{"formula": "SrCrF4", "sg": "No. 140", "case": "ferromagnetic (101) planes stacked antiferromagnetically", "xc": "DFT-PBEsol", "volume per atom [Å³/atom]": 14, "measured": "SrCrF4 (I4/mcm): volume 14.64 Å³/atom (diffraction)"}
{"formula": "V2CrMn", "sg": "P4/mmm", "xc": "DFT (r2SCAN)", "volume per atom [Å³/atom]": 12}